α-cristobalite GeO2 (space group P41212), -0.5% biaxial strain in the (100) plane by PBEsol -> lowest zone-centre optic mode frequency (negative when imaginary) 70.06 cm-1, average high-frequency dielectric constant 3.001, polarization-averaged long-wavelength refractive index 1.732; vs experiment: unstrained GeO2 (P42/mnm): electronic permittivity = 4.4 (along c); unstrained GeO2 (quartz, P3121): refractive index = 1.735
ordered CdS0.25Se0.75 (space group Pm), +1.6% biaxial strain in the (001) plane by PET-OMat-S (machine-learned potential) -> mean atomic volume 29.4 Å3/atom